Computed values

Calculations on Li2RaGeSe4 in I-42m with HSE06 hybrid DFT yield a calculated energy band gap of 2.45 eV. Calculations on the (100) surface of LaHS2 in P21/m (15.6 Å film) with HSEsol yield a calculated energy band gap of 3.56 eV. Calculations on a Mg3Pd3Ga2(010) slab in Cmcm (t_film = 9.9 Å) with r2SCAN meta-GGA yield a calculated energy band gap of 0.00 eV. With DFT-LDA, we obtain for Pd2P in Cmc2_1 a calculated energy band gap of 0.00 eV. In the lab, Cu2CdGeSe4 (I-42m) shows a band gap of 1.29 eV (300 K). With HSEsol, we obtain for stannite Cu2CdGeSe4 in I-42m a calculated energy band gap of 0.77 eV. Calculations on a Zr5Al3(101) slab in I4/mcm (t_film = 7.2 Å) with HSE06 hybrid DFT yield a calculated energy band gap of 0.00 eV. Calculations on an AuCrTe2(11-20) slab in R-3m (t_film = 5.9 Å) with GGA-PBEsol yield a calculated energy band gap of 0.00 eV. With HSE06 hybrid DFT, we obtain for a (100)-oriented slab of BaNi2Si (approx. thickness 10 Å, La instead of the outermost Ba) a calculated energy band gap of 0.00 eV. Calculations on a HfNb2B4(100) slab in Immm (t_film = 7.9 Å) with r2SCAN+SOC yield a calculated energy band gap of 0.00 eV. With HSE06 hybrid DFT, we obtain for CuPtSb in Cmce a calculated energy band gap of 0.00 eV. With HISS, we obtain for the (101) surface of δ′-Ti2N in I41/amd (3.7 Å film) a calculated energy band gap of 0.00 eV. With HSE06@PBE, we obtain for monoclinic AlNbO4 in C2/m a calculated energy band gap of 5.57 eV. With HSE06+D3(BJ), we obtain for Nb3Se2 in I4/mmm a calculated energy band gap of 0.00 eV. With HSE06 hybrid DFT, we obtain for a Rb2TcCl2I4(110) slab in C2/m (t_film = 12.2 Å) (remark: doubtful: the run may have ended in a false, metastable or unconverged electronic or spin state) a calculated energy band gap of 0.00 eV. Calculations on a Ta3Mo(010) slab in P2_1/m (t_film = 9.2 Å) with HSE06 hybrid DFT yield a calculated energy band gap of 0.00 eV. Calculations on LaZnAl in C2/m with WC yield a calculated energy band gap of 0.00 eV. With PBEsol+DMFT, we obtain for a nanosheet of Zr3VS8 in R-3m (2-layer-thick film) a calculated energy band gap of 0.00 eV. With DFT-LDA, we obtain for the (10-10) surface of MgZrSe2 in P63/mmc (9.6 Å film) a calculated energy band gap of 0.00 eV. Calculations on a nanosheet of Ca2MnBr6 in C2/m (2-layer-thick film) with HSE06 hybrid DFT yield a calculated energy band gap of 4.64 eV. Calculations on the (100) surface of Sr3GeO in Pnma (3.5 Å film) with r2SCAN+D3(BJ)-ATM yield a calculated energy band gap of 0.17 eV. Calculations on Ru2RhCoAl4 in R3m with HSE06 hybrid DFT yield a calculated energy band gap of 0.00 eV. Calculations on Hg2Zn3S3Te2 in Cm with vdW-DF2 yield a calculated energy band gap of 0.00 eV. With HISS+SOC, we obtain for the (110) surface of Ba2SeTe in P4/mmm (6.8 Å film) a calculated energy band gap of 2.80 eV. Calculations on In2GaTeSe2 in Cm with HISS yield a calculated energy band gap of 1.53 eV.